{"formula": "Cu2CaSnSe3S", "sg": "No. 8", "xc": "HSE06", "calculated smallest direct gap [eV]": 1.605}
{"formula": "K3Sr3P2Sb", "sg": "P-62m", "xc": "PBEsol", "calculated smallest direct gap [eV]": 0.314}
{"formula": "InAl2NP2", "sg": "No. 44", "case": "at 8 GPa", "xc": "MN15", "calculated smallest direct gap [eV]": 3.489}
{"formula": "InGaV2O8", "sg": "C2/m", "xc": "rVV10", "calculated smallest direct gap [eV]": 3.147}
{"formula": "MgMoN2", "sg": "No. 194", "case": "+2% uniaxial strain along [0001], other dimensions held", "xc": "HSE06", "calculated smallest direct gap [eV]": 2.516, "energy relative to the unstrained cell [meV/atom]": 6.568, "uniaxial stress, positive in tension [GPa]": 10.94}
{"formula": "Sc2AlN3", "sg": "No. 12", "xc": "mTASK", "calculated smallest direct gap [eV]": 2.334}
{"formula": "HfSn2S3Se3", "sg": "No. 146", "xc": "HISS", "calculated smallest direct gap [eV]": 1.872}
{"formula": "Ca3BeN2O", "sg": "No. 123", "xc": "HSE06", "calculated smallest direct gap [eV]": 2.335}
{"formula": "TlHfS2Cl", "sg": "No. 11", "case": "-1.5% uniaxial strain along [010]", "xc": "r2SCAN", "calculated smallest direct gap [eV]": 1.719}
{"formula": "Cu3PSe4 (copper selenophosphate)", "sg": "No. 215", "case": "+1% biaxial strain in the (001) plane", "xc": "HSE06", "remark": "doubtful", "calculated smallest direct gap [eV]": 0.674, "experiment": "unstrained Cu3PSe4 (Pmn21): band gap 1.35 eV (optical band gap)"}
{"formula": "La4S2TeSeH4", "sg": "No. 12", "case": "+1.6% biaxial strain in the (001) plane", "xc": "HSE06", "calculated smallest direct gap [eV]": 2.904}
{"formula": "Rb2LiIrBr6", "sg": "P-3m1", "case": "+2.4% biaxial strain in the (11-20) plane", "xc": "RS-DDH", "calculated smallest direct gap [eV]": 4.393}
{"formula": "FrRb2I2Br", "sg": "Cm", "xc": "r2SCAN", "calculated smallest direct gap [eV]": 4.226}
{"formula": "stannite-type Cu2CdSiTe4", "xc": "HSE06", "calculated smallest direct gap [eV]": 1.320}
{"formula": "FeB2", "sg": "Pnma", "case": "at 10 GPa", "xc": "HSE06", "calculated smallest direct gap [eV]": 1.454}
{"formula": "hafnon (hafnium silicate)", "case": "+1% biaxial strain in the (100) plane", "xc": "HSE06", "calculated smallest direct gap [eV]": 7.481}
{"formula": "Zn2SnS4", "sg": "No. 82", "xc": "RS-DDH", "calculated smallest direct gap [eV]": 2.786}
{"formula": "Mg2Cd5S7", "sg": "No. 160", "xc": "HISS", "calculated smallest direct gap [eV]": 2.955}
{"formula": "CaGa2Sb2O7", "sg": "No. 155", "xc": "OFR2", "calculated smallest direct gap [eV]": 3.272}
{"formula": "In2O3 (indium oxide)", "sg": "No. 148", "case": "+2.25% shear strain between [11-20] and [1-100]", "xc": "r2SCAN", "calculated smallest direct gap [eV]": 1.800, "experiment": "unstrained In2O3 (cubic bixbyite, Ia-3): band gap 2.9 eV"}
{"formula": "SrSn4Se2S3", "sg": "No. 71", "case": "on the lattice of SrPb4Se2S3", "xc": "HSE06", "calculated smallest direct gap [eV]": 0.747}
{"formula": "AgZnAsS4", "sg": "I-4", "xc": "HSE06", "calculated smallest direct gap [eV]": 2.810}
{"formula": "Ti3GeO8", "sg": "Pmmm", "xc": "DSH", "calculated smallest direct gap [eV]": 3.833}
{"formula": "KTlPb2Cl6", "sg": "No. 146", "case": "+3% biaxial strain in the (10-10) plane, other dimensions held", "xc": "DD-RSH-CAM", "calculated smallest direct gap [eV]": 5.077}